Simulation summary

| formula | symmetry | system | observed | functional | remark | result |
|---|---|---|---|---|---|---|
| In7Si | R-3m, rhombohedral | - | - | GGA-PBEsol | - | mass per unit volume 6.68 g/cm3; density of states at the Fermi energy 0.39 per eV per atom |
| YPd3Bi3 | P3 | - | - | r2SCAN+rVV10 | - | mass per unit volume 10.27 g/cm3; energy above the convex hull of competing phases 127 meV per atom; crystal binding energy relative to isolated atoms 4.12 eV/atom; density of states at the Fermi energy 0.33 per eV per atom |
| SrTa3Au | I4mm, tetragonal | - | - | r²SCAN | the magnetic order is undecided | max. atomic moment 0.09 Bohr magnetons; saturation magnetization 0.03 T; abs((N_↑ − N_↓)/(N_↑ + N_↓)) at EF 6 %; E(lowest non-FM order) − E(FM) 1 meV per magnetic atom |
| Cu2MoO4 | R-3, rhombohedral | (01-12) surface plane | - | r2SCAN+U+rVV10 | - | γ_surf 0.5 J m-2 |
| Ti2RuO6 | P2_1/c, monoclinic | - | - | r2SCAN+U | - | volume 11 Å³/atom |
| KCo2S2 | I4/mmm, tetragonal | - | - | r²SCAN | - | formation energy from the elements -0.7 eV/atom |
| GaB | P1, triclinic | - | - | r²SCAN | - | net spin moment 0.0 μ_B/atom |
| LaFe5P3 | P4mm, tetragonal | - | - | r²SCAN | - | net spin moment 0.8 μ_B/atom |
| HfTi2C2 | R-3m | (01-15) surface | - | r²SCAN | - | γ_surf 2.0 J m-2 |
| Pt2MnGa | I4/mmm | - | - | r²SCAN | - | mass per unit volume 14.60 g/cm3; energy above the convex hull of competing phases 31 meV per atom; crystal binding energy relative to isolated atoms 5.06 eV/atom; density of states at the Fermi energy 0.28 per eV per atom |
| Dy2MoO5 | P2/m | - | - | HSE | 4f levels left out | calculated minimum vertical gap between the valence and conduction bands 1.72 eV |
| Co2Be | I4/mcm, tetragonal | (112) surface plane | - | r²SCAN | - | WF 4.5 eV |
| AlB2-type tantalum diboride | P6/mmm, hexagonal | - | bulk modulus = 336.3 GPa (AlB2-type hexagonal, powder, equation of state from high-pressure X-ray diffraction) | r²SCAN | - | bulk elastic modulus 317 GPa |
| Fe2Ge | Pbcm, orthorhombic | (011) surface plane | - | r²SCAN | - | WF 4.6 eV |
| LuTa7O19 | P-6c2, hexagonal | - | - | HSE | - | volume 12 Å³/atom |
| MnCoAl | P4_2/mnm, tetragonal | - | - | r²SCAN | - | mass per unit volume 6.19 g/cm3; energy above the convex hull of competing phases 44 meV per atom; crystal binding energy relative to isolated atoms 4.20 eV/atom; density of states at the Fermi energy 0.35 per eV per atom |
| Sr4CuO5 | R-3m | - | - | r²SCAN | - | calculated bandgap energy 0.4 eV |
| MoCrRu4ZnAl | P4/mmm, tetragonal | (111) surface plane | - | GGA-PBEsol | - | WF 4.5 eV |
| Be4P2Te | I-4m2, tetragonal | - | - | HSE | - | calculated bandgap energy 1.4 eV |
| YAlB2O6 | C2/c | - | - | r²SCAN | - | G 144 GPa; tensile modulus 355 GPa |
| MgCrN2 | R-3m | j: 0.64, double counting: following, bands: pbesol, kelvin: 600 | - | PBEsol+DMFT at 600 K with J = 0.64 eV | - | smaller of the magnetic-ion shares of the valence and conduction band edge states in DMFT, taken as 0 when no gap exists or a wide band sets it 0.00 % |
| Fe3Ir4Ga | Im-3m, cubic | - | - | r²SCAN | - | formation energy from the elements -0.3 eV/atom |
| NiZrWN4 | Cmcm | - | - | r²SCAN | - | net spin moment 0.0 μ_B/atom |
| WNiB | P-62m, hexagonal | - | - | r²SCAN | - | net spin moment 0.0 μ_B/atom |